GGA-PBEsol predicts that Cl₃Cu₂P₃Ta₂ in #38 has a volume of 17.3 Å³/atom. EAM (force field) predicts that Co₂FePt in #8 has a volume of 11.8 Å³/atom. PET-OMAD-S (machine-learned potential) gives Li2SrGa2 in I4/mmm a volume of 21.4 Å³/atom. PET-OMAD-S (machine-learned potential) gives AlC₂V in #156 (-2% biaxial strain in the (0001) plane) a volume of 10.1 Å³/atom. rev-vdW-DF2 predicts that ordered W₀.₂₅Mo₀.₇₅Se₀.₅Te₁.₅ in #6 (-1% biaxial strain in the (001) plane) has a volume of 23.9 Å³/atom. GGA-PBEsol gives NTa in #194 (-3% biaxial strain in the (0001) plane) a volume of 10.1 Å³/atom. In the lab, unstrained NTa (P63/mmc) shows a volume of 9.89 Å³/atom (diffraction). PET-MAD-S 1.6 (machine-learned potential) predicts that La₂NiSiTe₆ in #123 (at 5 GPa) has a volume of 26.4 Å³/atom. PBE+D3(BJ) predicts that Janus SSeSn has a volume of 23.9 Å³/atom. PBE+D3(BJ) gives CdH₂O₂ in #164 (-1.5% uniaxial strain along [0001]) a volume of 9.9 Å³/atom. In experiments on unstrained CdH2O2 (Cm), the volume is 9.85 Å³/atom (diffraction). PBE+D3(BJ) gives NbMoS2Se2 in Cm a volume of 18.8 Å³/atom. GGA-PBE gives C₆NbTa₄Ti in #8 (-3% uniaxial strain along [010]) a volume of 10.9 Å³/atom. PBE+U predicts that Cr₂O₇Ti₂ in #12 has a volume of 12.6 Å³/atom. GGA-PBEsol gives CsCl-type CaCd a volume of 26.9 Å³/atom. PET-OMAD-S (machine-learned potential) gives TeZn (+1.6% uniaxial strain along [001]) a volume of 28.1 Å³/atom. Experiment gives unstrained TeZn (F-43m) a volume of 28.22 Å³/atom (diffraction). PET-OMat-S (machine-learned potential) predicts that AlCu₂Ni in #216 (at 10 GPa) has a volume of 11.3 Å³/atom. GGA-PBEsol gives LaC₃O₆H₃ in #160 a volume of 10.5 Å³/atom. PET-OMat-S (machine-learned potential) predicts that Si3CGe2 in P3m1 has a volume of 17.7 Å³/atom. r²SCAN gives CoAgAl in P3m1 (+1.6% biaxial strain in the (0001) plane) a volume of 14.7 Å³/atom. GGA-PBEsol predicts that GeSc₂Se₂Te₂ in #44 has a volume of 25.4 Å³/atom. GGA-PBE gives monoclinic C₅Nb₆ in #12 a volume of 12.2 Å³/atom. As measured, it has a volume of 12.00 Å³/atom (diffraction). MACE-MPA-0 (machine-learned potential) predicts that Ga₂NP in #46 (C2 order) has a volume of 16.1 Å³/atom. PET-OMat-S (machine-learned potential) predicts that LaNiO₄Sr in #63 has a volume of 13.3 Å³/atom. PET-OMAD-S (machine-learned potential) gives LiInCl4 in R-3m a volume of 22.3 Å³/atom. GGA-PBEsol predicts that Cs₂O₄PbSi in #164 has a volume of 16.9 Å³/atom.